DFT results

BaNd2CuO5 (P4/mbm) by DFT-HSE06 (remark: 4f levels left out) => theoretical minimum direct energy gap 3.85 eV
K2Li2TiS4 (Ccce) by HSEsol => theoretical band gap E_g 3.44 eV
MoO3 (Pm) by r2SCAN+rVV10 => ρ 4.48 g/cc, ΔE vs. competing phases 47 meV per atom, crystal binding energy relative to isolated atoms 5.68 eV atom⁻¹ [lab value: MoO3 (rhombic, Pnma): density 4.7 g/cm³, cohesive energy 5.5367 eV per atom (0 K)]
RbNbF6 (R-3) by r2SCAN0 => theoretical band gap E_g 9.03 eV
Ba2MgSi2O7 (C2/c) by DFT-HSE06 => net magnetization 0.00 μ_B/atom
NaSbS2 (P21/c) by DFT-PBE => average volume per atom 25.9 Å3/atom [lab value: NaSbS2 (P-1): volume 23.95 Å³/atom (diffraction)]
Np3Zr3Ru4Pb2 (P4/mmm) by DFT-PBE => net magnetization 0.21 μ_B/atom
BaAg2PbS3 (R-3m) by DFT-HSE06 => theoretical minimum direct energy gap 1.42 eV, ρ 6.20 g/cc, ΔE vs. competing phases 39 meV per atom
ZrNbTe (P4/nmm) by r2SCAN+D4 => ρ 7.29 g/cc, density of states at the Fermi level 0.846 per eV per atom
hibonite (CaAl12O19) by DFT-HSE06 => formation energy -3.15 eV atom⁻¹ [lab value: formation enthalpy -10813 kJ/mol (298 K)]
KCo2O4 (C2/m) by DFT-r2SCAN (remark: the magnetic order is undecided) => maximum local magnetic moment 0.39 μB, saturation magnetisation μ_0M_s 0.14 T, magnitude of the spin polarization at the Fermi level 100 %, magnetic energy difference ΔE = E_other − E_FM (lowest-energy other order) 0.0 meV per magnetic atom
cubic CsHgCl3 by DFT-r2SCAN => average volume per atom 30.2 Å3/atom [lab value: volume 32.20 Å³/atom (diffraction)]
Ti2VC2 (Fddd) by DFT-r2SCAN => formation energy -0.80 eV atom⁻¹
RbCr2OSe2 (P4/mmm) by r2SCAN+rVV10 => ρ 5.04 g/cc, ΔE vs. competing phases 24 meV per atom, crystal binding energy relative to isolated atoms 4.17 eV atom⁻¹, density of states at the Fermi level 0.43 per eV per atom
NiFe3O5F (C2) by r2SCAN+U => maximum local magnetic moment 3.89 μB, saturation magnetisation μ_0M_s 0.00 T, magnetic energy difference ΔE = E_other − E_FM (lowest-energy other order) -200 meV per magnetic atom
LiGaSe2 (I-42d) by DFT-r2SCAN => net magnetization 0.00 μ_B/atom